Formula, Space group, System, Theory, Remark, Result, expt.
LaYO3, P3m1, -, SevenNet-0 (machine-learned potential), -, average volume per atom 15.3 A^3/atom, -
PtSe2, -, "sheet, -2% biaxial strain in its plane", GGA-PBEsol, -, computed band gap 1.27 eV, -
orthorhombic CdCaSSe, Pmm2, -, LDA, -, formation energy per atom -1.21 eV atom⁻¹, -
tetragonal AlZnMn2, P4/mmm, +1.6% uniaxial strain parallel to [001], GGA-PBEsol, -, lattice parameter along the a axis 2.692 Å; lattice constant c 7.085 Å; density 6.542 g/cm^3; mean distance to the closest neighbouring atom 2.599 Å; shortest Mn–neighbor distance in the first coordination shell 2.598 Å; maximum first-shell Mn–neighbour separation r_max 2.692 Å, -
ZrTiN2, R-3m, -, r²SCAN, -, mean density of states in a window of roughly ±0.2 eV centred on E_F 0.398 states/eV per atom, -
Bi3Sb3SeS2Te6, -, "2D form, in-plane ε_xx = ε_yy = -1.6%", LDA, -, mean distance to the closest neighbouring atom 2.892 Å; thickness d from the bottommost to the topmost atom 7.426 Å; shortest Sb–neighbor distance in the first coordination shell 2.945 Å; maximum first-shell Sb–neighbour separation r_max 3.109 Å, -
trigonal Mo2Se3Te, P3m1, ε_biax = +1.6% in the (0001) plane, PET-MAD-S 1.6+D3(BJ) (machine-learned potential), -, strain energy 5.898 meV/atom; mean in-plane normal stress in the tension-positive convention 2.721 GPa, -
hexagonal ReWSe4, P-6m2, -, vdW-DF-cx, -, mean density of states in a window of roughly ±0.2 eV centred on E_F 0.559 states/eV per atom, -
tetragonal TiZrPb2O6, P4mm, -2% uniaxial strain parallel to [110], GGA-PBEsol, without LO-TO splitting, highest phonon wavenumber at q = 0 (without LO–TO splitting) 787 cm-1, -
Sn2TiZrS8, -, 2D form, LDA, -, ionization potential 6.71 eV, -
orthorhombic SnTiSrBaO6, Pmmm, at p = 7.5 GPa, PET-OMat-S+D3(BJ) (machine-learned potential), -, lowest optical phonon frequency at Γ (imaginary shown as negative) -176.4 cm-1, -
trigonal Sn2Ge5Si5, P3m1, -, GGA-PBEsol, doubtful: it includes the strain energy of another functional's geometry, formation energy per atom 0.09 eV atom⁻¹, -
rhombohedral Ga3In2P5, R3m, -, AM05, doubtful: it includes the strain energy of another functional's geometry, formation energy per atom -0.30 eV atom⁻¹, -
rock-salt CrN, Fm-3m, -, GGA-PBE, not the ground state, average volume per atom 8.9 A^3/atom, volume 8.92 Å³/atom (diffraction)
orthorhombic Mo3WTe8, Imm2, at p = 4.5 GPa, r²SCAN+rVV10, doubtful, electron effective mass 0.42 m_0, -
orthorhombic TaScO4, Cmmm, -, GGA-PBE, -, orientationally averaged effective hole mass (harmonic average) 2.227 m_0; polycrystalline shear modulus in the Voigt-Reuss-Hill approximation 93.20 GPa; modulus of elasticity (Hill average) 239.8 GPa, -
trigonal Al2GaInN4, P3m1, +0.5% uniaxial strain parallel to [1-100], PET-OMAD-S (machine-learned potential), -, average volume per atom 11.9 A^3/atom, -
orthorhombic PbSO4, Pmn21, -, SevenNet-0 (machine-learned potential), -, formation energy per atom -1.49 eV atom⁻¹, "PbSO4 (anglesite, Pnma): formation enthalpy -919.94 kJ/mol (298 K)"
tetragonal Al2Ni, I4/mmm, [001]–[100] shear strain: +6.75%, GGA-PBEsol, without LO-TO splitting, highest phonon wavenumber at q = 0 (without LO–TO splitting) 451 cm-1, -
V4Co7Ge6, Im-3m, -, r²SCAN, -, mean density of states in a window of roughly ±0.4 eV centred on E_F 0.629 states/eV per atom; spin polarization near E_F 24.61 %; largest single-site spin moment (m_max) 1.412 μB, -
orthorhombic CoMnF4, Cmmm, -, LDA+U, -, largest single-site spin moment (m_max) 4.537 μB, -
GeZr2O6, C222, -, HSE06@PBE, -, computed band gap 6.18 eV, -
tetragonal SnZrSr2O6, I4/m, ε_biax = -2.4% in the (100) plane, GGA-PBEsol, -, average volume per atom 13.1 A^3/atom, -
hexagonal Al2TeSe, P63mc, -, rev-vdW-DF2, -, lowest optical phonon frequency at Γ (imaginary shown as negative) 19.00 cm-1, -